| Formula | Space group | System | Method | Result | measured |
|---|---|---|---|---|---|
| 1T-HfSe<sub>2</sub> | - | freestanding sheet, 4 monolayers | HSE06@PBE | theoretical smallest direct gap 2.329 eV | bulk HfSe2 (1T, P-3m1): smallest direct gap = 2.02 eV (reflectivity) |
| Bi<sub>3</sub>SbS<sub>2</sub>TeSe<sub>3</sub> | Cm | - | rev-vdW-DF2 | volume 28 Å³ per atom | - |
| GeSb | Fm-3m | (001) surface plane, slab thickness = 14.3 Å | DFT-PBEsol | surface energy 0.4 J/m² | - |
| NbW<sub>3</sub>S<sub>8</sub> | Pmm2 | neutral vacancy on the W sublattice (V<sub>W</sub>) (site 1 of 3), simulation box of 24 atoms | DFT (LDA) | density of states within about 0.4 eV of the Fermi level 0.564 states/eV per atom | - |
| CuGaS<sub>2</sub> | P3m1 | with -4.5% equibiaxial strain applied parallel to (0001) | DFT-PBE | lattice constant a 3.645 Å; lattice constant c 6.382 Å | - |
| RuIr<sub>2</sub>NiSi<sub>8</sub> | Pmmm | - | DFT-PBEsol | density of states within about 0.4 eV of the Fermi level 0.347 states/eV per atom; highest zone-centre vibration of the computed cell 389.8 cm⁻¹ | - |
| TiS | - | thin (10-10)-oriented layer, ≈8 Å thick, S → Se substitution at the outermost S sites | DFT-PBE | net moment 0.3 μB per atom | - |
| Ge<sub>3</sub>Si<sub>4</sub> | Cm | - | GFN1-xTB (tight binding) | theoretical widest gap near the Fermi level 0.339 eV; theoretical gap between filled and empty levels 0.339 eV | - |
| MgZnSiO4 | Imma | - | DFT-PBE | energy of formation -2.3 eV per atom | - |
| InScO<sub>3</sub> | P6<sub>3</sub>/mmc | (10-10) surface plane, slab thickness = 9.0 Å | DFT-PBE | electron affinity 4.2 eV | - |
| ordered Pt<sub>2</sub>Ge<sub>0.5</sub>Si<sub>0.5</sub> | C2/m | neutral vacancy on the Si sublattice (V<sub>Si</sub>), simulation box of 24 atoms | DFT-r2SCAN | mean outward shift of the defect site's first shell of neighbours -0.037 Å; largest shift of a host atom 0.053 Å | - |
| NbSe2 | P63/mmc | sheet, 1 layer | DFT-r2SCAN | work function 5.7 eV | NbSe2 (P63/mmc): work function = 5.9 eV |